Calculated properties

MoReS2Te2 in Imm2 (biaxial ε∥ = +1%, (010) plane) was studied in DFT (r2SCAN), where its density of states within about 0.4 eV of the Fermi level equals 0.390 states/eV per atom, its energy relative to the unstrained cell equals 1.864 meV/atom and its mean in-plane stress, positive in tension equals 1.259 GPa.
Within DFT (LDA), Ti2N2ClBr in Pmm2 (remark: without LO-TO splitting) is found to have a highest zone-center phonon of 676 cm⁻¹.
Within PBE+D4, InGaN2 in R-3m (pressure: 16 GPa) is found to have a volume of 10.3 Å³ per atom.
PtNi in P-3m1 was studied in DFT (PBEsol), where its magnetic moment equals 0.51 μB per atom. Experimentally, PtNi (disordered, Fm-3m) has a saturation moment per atom of 0.25 μB (disordered, vibrating sample magnetometer).
Within DFT (LDA), 21R-SiC in R3m is found to have a formation energy of -0.28 eV per atom. When SiC (phase not stated) is measured, the formation enthalpy is -65.3 kJ/mol (298 K).
PbTi2SnO6 in P4/mmm was studied in DFT (PBEsol), where its formation energy equals -2.32 eV per atom.
Within MACE-MPA-0 (machine-learned potential), Pb2BiTaO6 in P4/mmm is found to have a volume of 15.6 Å³ per atom.
InGa2Al2P5 in R3m (on the lattice of InGa2Al2As5) was studied in DFT (PBEsol), where its hole mass (harmonic mean over directions) equals 0.214 m_e.
An isolated sheet of Pb3SO6 was studied in DFT (PBEsol), where its ionization energy equals 5.99 eV.
Within hybrid DFT (HSE06), an isolated sheet of GeBi2Te4 (strained +1% along both in-plane axes) is found to have a calculated smallest direct gap of 0.799 eV.
Within DFT (r2SCAN), quartz (SiO2) in P3221 is found to have a volume of 12.6 Å³ per atom. Experimentally, SiO2 (P3221) has a volume of 12.57 Å³/atom (diffraction).
PrAlO2S in P4/mmm was studied in DFT (PBE), where its density equals 5.541 g/cm³, its mean distance to the nearest neighbour equals 2.178 Å, its lattice constant a equals 3.896 Å, its lattice constant c equals 4.579 Å and its mean distance from the Al site to its 4 nearest neighbours equals 1.948 Å.
YIn3N4 in Cmmm (biaxial ε∥ = -0.75%, (100) plane) was studied in MACE-MPA-0 (machine-learned potential), where its energy relative to the unstrained cell equals 1.516 meV/atom and its mean in-plane stress, positive in tension equals -2.434 GPa.
BiInS2Te in Imm2 (pressure: 4 GPa) was studied in DFT (PBE), where its volume equals 27.5 Å³ per atom.
LiAuO in Fddd (uniaxial strain ε = -0.75% along [100]) was studied in HSE06@PBE, where its calculated smallest direct gap equals 1.408 eV.
InB2P3 in Cmcm was studied in rev-vdW-DF2, where its density equals 3.387 g/cm³, its mean distance to the nearest neighbour equals 1.949 Å, its lattice constant a equals 3.415 Å, its lattice constant b equals 19.08 Å, its lattice constant c equals 6.902 Å and its mean distance from the In site to its 3 nearest neighbours equals 2.398 Å.